Computed values

La$_4$PAsBiSb in P2/m
functional: DFT-HSE06
elastic-constant Debye temperature T$_D$: 252.5 K

TaScBa$_2$O$_6$ in I4/m, same cell size and shape as Sr$_2$ScTaO$_6$
functional: HSE06+BSE
real part of the complex refractive index at 589 nm with excitonic effects: 2.249

GaIn$_2$Na$_3$O$_6$ in P$\bar{3}$1m
functional: DD-PBE0
calculated lowest direct band-gap energy E$_{dir}$: 4.928 eV

Mg$_2$SSe in I$\bar{4}$2d, under biaxial strain of -2% in the (001) plane
functional: PBE0
calculated bandgap energy: 4.72 eV

GaY in Cmcm
functional: MACE-MPA-0 (machine-learned potential)
atomic volume: 24.1 A^3/atom
experiment: volume = 23.79 Å³/atom (diffraction)

tantalum phosphide in I4$_1$md, under biaxial strain of +0.8% in the (001) plane
functional: Hartree-Fock+SOC
E$_{strain}$: 3.009 meV atom⁻¹
mean biaxial stress (tension positive): 3.630 GPa

GaNi$_2$Ca in P6$_3$/mmc
functional: DFT-r2SCAN
basal-plane resistivity due to electron-phonon scattering at 300 K: 9.923 uOhm cm
phonon-limited electrical resistivity ρ$_c$ at 300 K: 49.10 uOhm cm
λ$_{ep}$: 0.349
electron mean free path λ (300 K): 7.816 nm

ZnHgCdMg$_2$S$_5$ in Cm
functional: r²SCAN+D3(BJ)-ATM
average high-frequency dielectric constant: 5.127
zero-frequency electronic refractive index (directional average): 2.264